1. NbSiC2 (space group P63mc), Ga substituting for Nb, 1 in 8: PET-OMat-S (machine-learned potential) substitutional energy 0.32 eV
2. rhombohedral InAl3O6 (space group R3, rhombohedral): LDA formation enthalpy -3.05 eV per atom
3. fluorite-type CoSi2 (space group Fm-3m), (110) surface, 7.5 Å film: PW91 (remark: doubtful: it includes the strain energy of another functional's geometry) specific surface energy 1.66 J m⁻²
4. monoclinic GeSiO4 (space group P2_1, monoclinic): PBEsol formation enthalpy -2.19 eV per atom
5. anticotunnite sodium sulphide (001) surface, 12.5 Å thin film: HSE06@PBE calculated band gap Eg 2.88 eV
6. Ag2CuSn (space group Pmm2), Au substituting for Cu, 25% Au: WC density of states within about 0.4 eV of the Fermi energy 0.264 states/eV per atom
7. orthorhombic Al12MoWTa2 (space group Pmmm, orthorhombic), neutral Al-site vacancy (V_Al) (site 2 of 6), 32-atom cell, chemical potentials of the pure elements: PBE (remark: doubtful: it includes the strain energy of another functional's geometry) E_f 0.94 eV
8. BiSbI6, 2D form: PBEsol ionization potential 6.21 eV
9. trigonal CSi3 (11-20) surface (space group P3m1, trigonal), 6.8 Å thin film: PBE+D3(BJ) ionization potential 4.69 eV
10. monoclinic In2Cu3ScO6 (010) surface (space group C2/m, monoclinic), 4.9 Å thin film: PBEsol specific surface energy 1.02 J m⁻²
11. α-LiH2N (space group I-4, tetragonal), C substituting for N (C_N), 25% C substitution: HSEsol calculated occupied-unoccupied gap 2.807 eV, net μ_spin per cell 1 μ_B, largest on-site spin moment 0.407 μ_B
12. rhombohedral GeBi2Te4 (space group R-3m, rhombohedral), neutral Bi on the Ge site (Bi_Ge), 28-atom host supercell: LDA calculated maximum gap around the Fermi energy 0.335 eV, calculated occupied-unoccupied gap 0.000 eV; vs experimental value: undoped GeBi2Te4 (R-3m): band gap = 0.2 eV (0 K)
13. zinc-blende InP (space group F-43m), (110) surface, 10.4 Å film: PBE0@PBE calculated smallest valence-to-conduction band gap at the same k-point 2.429 eV; vs experimental value: bulk InP (zincblende, F-43m): band gap = 1.42 eV (direct)
14. monoclinic AlGa3O6 (space group Cm, monoclinic), Si substituting for Ga (Si_Ga) (site 2 of 3), site fraction 1/9: PBE substitutional energy -0.67 eV
15. tetragonal Al2RhIr (110) surface (space group P4/mmm, tetragonal), 6.3 Å thin film: LDA density of states within about 0.2 eV of the Fermi energy 0.470 states/eV per atom
16. trigonal FeMnTe2 (11-20) surface (space group P-3m1, trigonal), 4.1 Å thin film: MACE-MPA-0 (machine-learned potential) specific surface energy 0.14 J m⁻²
17. GeSi2N4 (space group P21/m), (010) surface, 7.4 Å film: PBE ionization potential 5.84 eV
18. monoclinic Zn3Mg2S5 (space group Cm, monoclinic): HSE06@PBE calculated maximum gap around the Fermi energy 3.569 eV, calculated occupied-unoccupied gap 3.569 eV
19. SnBiSbTe4 (space group R3m), sheet, 1 layer: rev-vdW-DF2 average nearest-neighbor distance ⟨dNN⟩ 3.089 Å, distance between the outermost atomic planes 11.23 Å, unit cell dimension a 4.374 Å
20. trigonal Sn6In6Au6Pd11Cd (space group P31m, trigonal): r2SCAN density of states within about 0.4 eV of the Fermi energy 0.354 states/eV per atom
21. B1 silicon carbide (001) surface, 16.2 Å thin film: PBE+D3 calculated band gap Eg 0.00 eV; vs experimental value: bulk SiC (hexagonal, P63mc): band gap = 3.26 eV
22. trigonal Cd2SeTe (11-20) surface (space group P3m1, trigonal), 6.8 Å thin film: PBE0@PBE electron affinity (EA) 3.44 eV
23. NbVO5 (space group Cm), (010) surface, 7.4 Å film: PBEsol specific surface energy 0.49 J m⁻²
24. MgZnO2 (space group Pmc21), neutral O vacancy (site 1 of 2), 32-atom cell, from the pure elements: PBE+D3 (remark: doubtful: it includes the strain energy of another functional's geometry) E_f 5.16 eV
25. PbSiGe2 (space group R3m), (11-20) surface, 12.7 Å film: LDA density of states within about 0.2 eV of the Fermi energy 0.315 states/eV per atom
26. wurtzite cadmium sulphide (11-20) surface (space group P6_3mc, hexagonal), 6.3 Å thin film: PBE0@PBE ionization potential 7.13 eV; vs experimental value: CdS (P63mc): ionisation energy = 7.26 eV (photoemission)
27. MoWSi4 (space group P4/nmm): PET-MAD-S 1.6 (machine-learned potential) compression modulus 196 GPa
28. Ta2NbC3 (space group Immm), (010) surface, 6.7 Å film: LDA (remark: doubtful: it includes the strain energy of another functional's geometry) specific surface energy 1.93 J m⁻²
29. tetragonal AlScN2 (space group P-4m2, tetragonal): MACE-MPA-0 (machine-learned potential) max. Γ phonon freq. (computed cell) 629.8 1/cm, formation energy referenced to the F-43m phases of AlN and ScN 115.9 meV per atom
30. β-gallium selenide, 2D form, 1L: LDA electron affinity (EA) 3.91 eV; vs experimental value: GaSe (phase not stated): electron affinity = 3.35 eV
31. rhombohedral cobalt aluminide (space group R-3m, rhombohedral): PBE V/N 12.4 Å^3/atom
32. AlB2-type hafnium diboride (11-20) surface (space group P6/mmm, hexagonal), 9.4 Å thin film: PBEsol workfunction 4.35 eV; vs experimental value: HfB2 (P6/mmm): work function = 3.83 eV